compound, symmetry, case, theory, remark, result, measured
Ca₃AsN, "Pm3̄m, cubic", -, r²SCAN, -, magnetic moment 0.00 μ_B/atom, -
Ra2HBr2F, P4/nmm, -, r²SCAN, -, E_f -2.48 eV atom⁻¹, -
A15 Cr₃Ge, -, -, GGA-PBEsol, -, V/N 11.6 A^3/atom, -
Al2CS, R-3m, element: Al, "GIPAW in r2SCAN-L, on the structure from r2SCAN", -, average ²⁷Al chemical shift 111 ppm; largest ²⁷Al chemical shielding span (σ33 − σ11) 71 ppm, -
Sr₂GdCu₃O₇, "Pmmm, orthorhombic", -, r²SCAN, -, maximum magnetic moment on an individual atom 6.88 μB; volume magnetization μ0M 0.00 T; modulus of the electron spin polarization P(EF) 0.00 %; FM stabilisation energy against the most favourable competing order -43 meV per magnetic atom, -
Sr₂Ca(PO₄)₂, "R3̄m, rhombohedral", -, HSE, -, calculated VBM–CBM gap 7.41 eV, -
SmPt₂Si₂, "P4/nmm, tetragonal", (102) surface, r²SCAN, -, γ_surf 1.52 J/m2, -
zinc-blende indium monophosphide, "F4̄3m, cubic", -, AFQMC on cohesion (with the RPA's size correction), -, atomisation energy per atom calculated with AFQMC 3.381 eV atom⁻¹; proportion of the cohesion energy arising from correlation effects 48 %, cohesive energy = 3.48 eV per atom
Rb6Li2MnW6O24·12H2O, R-3m, -, r2SCAN+U+rVV10, -, shear modulus μ 9 GPa; Young's modulus 24 GPa, -
Mg₅Se₄S, "R3̄m, rhombohedral", -, the RPA on the bulk modulus (on r2SCAN's orbitals), -, bulk modulus in the random-phase approximation 71.5 GPa, -
Sr₃Sn₂O₇, "Cmcm, orthorhombic", -, r²SCAN, -, E_f -2.57 eV atom⁻¹, -
Y₅Ge₆, "Cmmm, orthorhombic", -, r²SCAN, -, magnetic moment 0.00 μ_B/atom, -
MgMo2O4, Fd-3m, (100) surface, r2SCAN+U, may be polar, γ_surf 1.89 J/m2, -
beta-NaFeO2-type zinc germanium dinitride, -, -, HSE, -, calculated Eg (direct) 3.25 eV, band gap = 3.3 eV (orthorhombic)
HgCr2Se3S, Imm2, -, r²SCAN, -, crystal density 6.23 g cm⁻³; E_compound − E_competing phases 9 meV atom⁻¹; cohesive energy 3.30 eV atom⁻¹, -
SrLaMnTaO₆, "Pc, monoclinic", -, r2SCAN+U, -, V/N 13.3 A^3/atom, -
MgBeTe₂, "Pna2₁, orthorhombic", -, diffusion Monte Carlo on cohesion (with LDA's fixed nodes), -, diffusion Monte Carlo cohesive energy 3.21 eV atom⁻¹, -
Ba₂SiTe₄, "P2₁/m, monoclinic", -, "diffusion Monte Carlo on cohesion (with LDA's fixed nodes, against r2SCAN+rVV10)", -, change in cohesive energy on going from DFT to diffusion QMC -0.18 eV atom⁻¹, -
Mo₆Fe₇ μ phase, -, -, r²SCAN, -, maximum magnetic moment on an individual atom 2.71 μB; volume magnetization μ0M 0.00 T; modulus of the electron spin polarization P(EF) 0.00 %; FM stabilisation energy against the most favourable competing order -25 meV per magnetic atom, -
Nb₂Co₃Ga, "P6₃/mmc, hexagonal", (112̄1) surface, r²SCAN, -, γ_surf 2.57 J/m2, -
LiCaMgSiN₃, "C2/m, monoclinic", -, HSE, -, calculated VBM–CBM gap 4.19 eV, "LiCaMgSiN3 (C2/m): band gap = 4.6 eV (powder, doped, UV/vis reflectance edge)"
Ba₃NiSb₂O₉, "P3̄m1, trigonal", (011̄2) surface, r²SCAN, -, γ_surf 1.17 J/m2, -
Fe₃Al₂Ge, "P3̄m1, trigonal", -, r²SCAN, -, E_f -0.06 eV atom⁻¹, -
Ca₆HfO₈, "Fm3̄m, cubic", -, r2SCAN+rVV10, -, magnetic moment 0.00 μ_B/atom, -